DFT results

| Formula | Space group | System | Method | Remark | Result | measured |
|---|---|---|---|---|---|---|
| (100)-oriented BaMgO$_{2}$ surface | P4/nmm | t$_{film}$ = 7.8 Å | hybrid DFT (HSE06) | - | calculated E$_{gap}$ 3.74 eV | - |
| BaLu$_{2}$O$_{4}$ | Fd$\bar{3}$m | Hf substitutional on Lu, 25% Hf substitution | DFT (r2SCAN) | - | calculated largest gap near E$_{F}$ 3.339 eV; calculated HOMO-LUMO gap 0.000 eV | - |
| RbSO4F | P-1 | Cl substituting for O (site 4 of 4), 1 in 16 | optPBE-vdW | - | net magnetic moment of the simulation cell (spin only) 1.001 Bohr magnetons; largest local spin magnetic moment μ$_{spin}$ 0.440 Bohr magnetons | - |
| copper indium disulfide (CuInS$_{2}$) | Pna2$_{1}$ | (010) facet, t$_{film}$ = 11.6 Å | DFT (r2SCAN) | - | calculated E$_{gap}$ 0.85 eV | bulk CuInS2 (chalcopyrite, I-42d): band gap 1.53 eV (single crystal, 300 K, spectroscopic ellipsometry) |
| InGa$_{2}$TeSe$_{2}$ | Cm | nanosheet, 2L | rev-vdW-DF2 | doubtful | electron affinity 4.37 eV | - |
| Be12Nb | I4/mmm | neutral Nb vacancy, 52-atom cell | MS-PBEl | - | electronic DOS in a window of about ±0.4 eV centered on the Fermi energy 0.184 states/eV per atom | - |
| Nb9Bi2S16 | Cm | close pair | HSE06+D3(BJ) | doubtful: it includes the strain energy of another functional's geometry | pair association energy (negative favors association) 0.275 eV | - |
| (100)-oriented TaCo$_{5}$ surface | Cmmm | t$_{film}$ = 5.3 Å | r2SCAN+rVV10 | - | net magnetic moment μ 1.24 Bohr magnetons per atom | - |